DFT results

RPBE on rescaled rev-vdW-DF2 geometries predicts that W substituting for one Sc atom at a depth of 2.6 Å in Sc-terminated ScSi(010) (axes c < a < b) (remark: the same calculation in rev-vdW-DF2 missed its lab check on pure metals; run without spin, though it may be magnetic) has a substitutional formation energy E_form (W supplied by solid tungsten, Sc removed to solid scandium) of 2.17 eV.

rev-vdW-DF2 predicts that an ordered monolayer of the phosphonic acid C12H27O3P (R-PO(OH)2 → RPO3* + H2, R = dodecyl) on clean Mo(110) single-crystal surface (areal density 4.77 nm⁻², 1-molecule supercell) (remark: this kind of calculation missed its lab check; such tilts were far too large) has a tail tilt angle θ from the surface normal of 34 °.

PBE0-D3(BJ)//ωB97X-D3(BJ) predicts that O atom loss from gaseous TaO(NH2)3 to form Ta(NH2)3 (remark: not checked against measurements) has a D_0 of 8.34 eV.

rev-vdW-DF2 predicts that the band of the Si-O stretch of O bonded to Ru and Si (one mode per cell) at the reacting site after the step O-H* + Ru(EtCp)(dmpd) → O-Ru(EtCp)* + Hdmpd (dmpd = 2,4-dimethylpentadienyl) on α-cristobalite SiO2(101) slab bearing 4.9 single silanols (≡Si-OH) per square nanometer of surface (simulation cell of 1.6 nm²) (remark: the product may have lower forms) has an average length of the stretching bonds of 1.605 Å.

LAK on r²SCAN geometries predicts that a Zn atom (neighbours O at 1.91, 1.94, 1.96 and 2.37 Å; nearest metal Zn at 2.72 Å; 3.84 Å from the defect) at an O vacancy holding one H (charge 0; as H on metal; the missing O was bonded to 3 In and 1 Zn; nearest metals Zn at 1.9 Å, In at 2.5 Å, Zn at 2.6 Å, In at 2.6 Å and In at 2.8 Å) in amorphous indium gallium zinc oxide with an atomic ratio of In:Ga:Zn = 5:1:6 (remark: a learned potential made the glass; the structure isn't a minimum in HSE06; it may ionize in a larger cell; this form is never the stable one in HSE06) has a s-orbital spin population in the atom's PAW sphere of 0.026 electrons, an atomic p spin population (PAW sphere) of 0.024 electrons and a d-projected spin population within the atomic PAW sphere of 0.007 electrons.

CCSD(T)//ωB97X-D3(BJ) predicts that the gas-phase dissociative ionization e⁻ + GeHMe2 → GeHMe + CH3⁺ + 2 e⁻ (remark: not checked against measurements) has a 0 K thermochemical limit for the reaction of 11.92 eV.

scalar-relativistic CCSD(T) gives an isolated pair of neutral Cs and Pb atoms (lowest electronic state found, relative to the separate atoms) (remark: not checked against measurements) an energy relative to the separated atoms at R = 0.45 Å of 6652.5 eV, an energy relative to the separated atoms at R = 0.5 Å of 4849.7 eV, an energy relative to the separated atoms at R = 0.6 Å of 2720.0 eV, an energy relative to the separated atoms at R = 0.7 Å of 1593.3 eV, an energy relative to the separated atoms at R = 0.8 Å of 983.8 eV and an energy relative to the separated atoms at R = 0.9 Å of 622.9 eV.

In the lab, AlRhLi2 (F-43m) shows a = 6.011 Å (diffraction). r²SCAN predicts that AlRhLi2 (space group #216) has a cell length a of 5.9607 Å.

rev-vdW-DF2 gives hydrogen interstitial in the subsurface region of Cu(100) (energetically most favourable site up to 2.15 Å into the slab, at 1.7 H atoms per square nanometre) (remark: this method missed its lab check on pure metals) an E_abs(H) vs. ½ H2(g) (exothermic if < 0) of 0.61 eV and a ΔE vs. H(ads) of 0.70 eV.

ωB97M-V//ωB97X-D3(BJ) gives the gas-phase dissociative ionization e⁻ + disilazane → SiH3NHSiH2 + H⁺ + 2 e⁻ (remark: not checked against measurements) a 0 K thermochemical limit for the reaction of 17.34 eV.

rev-vdW-DF2 gives Al(Me-amd)Cl2 on the Al/Ni-terminated NiAl(110) surface (Me-amd: N,N'-dimethylacetamidinate) a nearest surface Ni distance from adsorbate Al of 2.32 Å, a minimum Al-Al bond length between adsorbate and surface of 3.06 Å, a nearest surface Al distance from adsorbate N of 1.99 Å, a nearest surface Al distance from adsorbate Cl of 2.74 Å, a longest intra-adsorbate C-N bond length of 1.47 Å and a C–C bond length in the adsorbate of 1.50 Å.

rev-vdW-DF2 gives the reaction cyclo[CH(SiI)CHCHCHCH]* → cyclo[CH(Si)CHCHCHCH]* + I* on Si-terminated TaSi2(10-12) (remark: not checked against measurements; the surface itself rearranges) an energy change of the surface reaction, each species adsorbed on its own of -0.70 eV.

r²SCAN gives an In atom (neighbours O at 2.07, 2.10, 2.11, 2.14 and 2.23 Å; nearest metal Ga at 2.93 Å; 2.28 Å from the defect) at an O vacancy (charge +1; the missing O was bonded to 3 In; nearest metals In at 2.1 Å, In at 2.2 Å, In at 2.3 Å, Zn at 2.9 Å and Ga at 3.4 Å) in InGaZnO4 quenched into the amorphous state at 3 K ps⁻¹ (remark: a learned potential made the glass; this form is never the stable one in HSE06) a s-orbital spin population in the atom's PAW sphere of 0.008 electrons, an atomic p spin population (PAW sphere) of 0.009 electrons and a d-projected spin population within the atomic PAW sphere of 0.004 electrons.

r²SCAN+rVV10 gives t-HfO2:Nd (P42/nmc) with 6.25% Nd on the cation sublattice and 1.56% charge-compensating V_O on the O sublattice (polar-phase (111) in-plane lattice, ε_∥ = -2%, this phase in its lowest-energy epitaxial orientation, single quasirandom Hf30Nd2O63 supercell) (remark: the tetragonal cell is distorted, and is tetragonal only on average) a mass per unit volume of 10.391 g/cm3 and an effective polar optical phonon frequency of 218 cm⁻¹.

optB88-vdW//r²SCAN+rVV10 predicts that bis(cyclopentadienyl)dihydridomolybdenum adsorbed on a full inhibitor layer of aniline (bound by aniline + OH* → C6H6N* + H2O; 4.5 per nm²), less one molecule per cell, on amorphous Al2O3 surface with an OH density of 7.2 nm⁻² (supercell area of 1.11 nm²) (remark: not checked against measurements; one patch of a glass that a learned potential made; the slab has a lower form) has an E_ads of the molecule (negative = bound) of -0.83 eV.

HSE06 ΔSCF on r²SCAN+rVV10 geometries predicts that an N atom (in C8H25N4Sn; bonded to 2 C and Sn) of reacted Sn(NMe2)4 (turned into C8H25N4Sn (with H from the slab, on Hf and O)) on OH-terminated amorphous HfO2 (6.7 OH nm⁻²) (adsorbate coverage of 0.84 per nm²) (remark: its lab check passed, but had no case like this; one small patch, and a learned potential made the glass; other products may be lower) has a binding energy E_b of the nitrogen 1s level with respect to the vacuum level of the surface without adsorbates (calibrated to one measured line) of 402.58 eV.

HSE06 gives barium replacing cerium (BaCe) in fluorite ceric oxide a nearest-neighbour Ba–O distance, charge state +2 of 2.56 Å, a displacement of Ba from the lattice site in charge state +2 of 0.07 Å, a nearest-neighbour Ba–O distance, charge state 0 of 2.56 Å, a displacement of Ba from the lattice site in charge state 0 of 0.12 Å, a nearest-neighbour Ba–O distance, charge state -2 of 2.59 Å and a displacement of Ba from the lattice site in charge state -2 of 0.00 Å.

RPBE gives Al in the symmetric tilt Σ3(112)/[1-10] GB of fcc Ir (1 solute atom per 0.72 nm²) (remark: the same calculation in r2SCAN missed its lab check) a ΔE_seg for the most stable segregation site, bulk Ir substitutional reference (negative = attractive) of -0.08 eV.

rev-vdW-DF2 gives a single SnS2 sheet on a polar monolayer Ga2S3 substrate of the α-In2Se3 structure type (1×1/1×1 interface, polar sheet strained to commensurability, its P toward SnS2, contact on its CN = 4 side) (remark: not checked against measurements) an interlayer binding energy per unit area of 16.46 meV/Å^2, a d_int (distance between the layers' facing atomic planes) of 3.000 Å and an electric potential of the vacuum above relative to the vacuum below of 1.263 V.

HSE06 on r²SCAN geometries predicts that an O atom (bonded to 1 In, 1 Ga and 2 Zn; 3.58 Å from the defect) at interstitial H (charge +1; as a hydroxyl; nearest metals Zn at 2.3 Å, Zn at 2.5 Å, Zn at 2.5 Å, In at 2.6 Å and In at 2.7 Å) in amorphous In-Ga-Zn oxide (In:Ga:Zn = 3:1:2) (remark: such values missed their lab check; a learned potential made the glass) has a ¹⁷O quadrupole coupling constant (C_Q) of -3.31 MHz.

HSE06 on r²SCAN+rVV10 geometries gives non-polar orthorhombic (Pbcn) Hf0.5Zr0.5O2 with Ce on 6.25% of the cation sites (clamped to the polar phase's (111) plane at +3% biaxial strain, in its own lowest orientation, one quasi-random Hf15Zr15Ce2O64 cell) (remark: not checked against measurements) a computed band-gap energy (counting any defect levels) of 4.07 eV.

CCSD(T)//ωB97X-D3(BJ) gives gaseous CH2Br (name: bromomethyl radical) (remark: not checked against measurements) an ionization energy without geometry relaxation of 8.62 eV, an electron affinity (vertical) of 0.20 eV, an AEA of 0.90 eV and an E(neutral) − E(anion) at the anion's equilibrium geometry of 1.78 eV.

PBEsol on r²SCAN geometries gives ruthenium replacing tantalum (RuTa) in AlTa2C (space group #194) (remark: not checked against measurements) a Ru impurity formation energy, referenced to bulk Ru and bulk Ta of 1.59 eV.

r²SCAN+rVV10 gives a C atom (in C5H7O2; bonded to O and 2 C; one of 2 alike) of reacted acetylacetone (enol) (split into C5H7O2 (on In) and H (on O)) on bare (111) surface of cubic bixbyite In2O3 (adsorbate coverage of 0.56 per nm²) (remark: other products may be lower) a r(C-O) of 1.27 Å, a shortest C-C bond distance of 1.41 Å, a maximum bond distance r_max(C–C) of 1.50 Å and a vertical position with respect to the top non-H surface atom prior to adsorption of 1.4 Å.